Calculated properties

YRh2Ge2 (space group I4/mmm) by r2SCAN → magnetic moment 0.00 Bohr magnetons per atom
ZnGa2Te4 (space group I-42m) by r²SCAN+rVV10 → formation energy from the elements -0.44 eV/atom
LiCl (space group P63mc) by r2SCAN → volume 20.4 Å3/atom; vs experiment: LiCl (Fm-3m): volume = 17.00 Å³/atom (diffraction)
Li7B2 (space group P-6m2) by r2SCAN → formation energy from the elements -0.08 eV/atom
KAgIn2Te4 (space group I-4) by HSE06 → calculated min. direct gap 0.80 eV
LiMnS2 (space group I41/amd) by r²SCAN+rVV10 → formation energy from the elements -1.17 eV/atom
BaAuIn3 (space group I4mm) by r2SCAN → volume 27.9 Å3/atom
Mg2Ti2NbN5 (space group I41/a), NSP calculation by r2SCAN → volume 9.9 Å3/atom
cubic NaClO3 by PBE → formation energy from the elements -0.66 eV/atom; vs experiment: formation enthalpy = -365.8 kJ/mol, or -0.7583 eV/atom (cubic)
LiNbO2 (space group P63/mmc) by PBE → bulk modulus 154 GPa
Rb2MgGeTe4 (space group I-42m) by r²SCAN+rVV10 → volume 34.6 Å3/atom
LiMg2AgC6 (space group P1) by r2SCAN → crystallographic density D_x 2.50 g/cm^3, energy above the convex hull of competing phases 433 meV/atom, atomisation energy per atom 5.00 eV/atom
RbMnI3 (space group Cc) by r2SCAN → volume 47.7 Å3/atom
NaBiO3 (space group R3c) by the learned potential PET-MAD, at its own relaxed structure and not DFT's → MLIP-relaxed volume 13.18 Å3/atom, energy above competing phases from a machine-learned potential 51 meV/atom; vs experiment: NaBiO3 (R-3): volume = 14.30 Å³/atom (diffraction)
LiLuO2 (space group Pnnm) by HSE06 → volume 11.5 Å3/atom
LiCoNbO4 (space group Imma) by r²SCAN+U → formation energy from the elements -2.34 eV/atom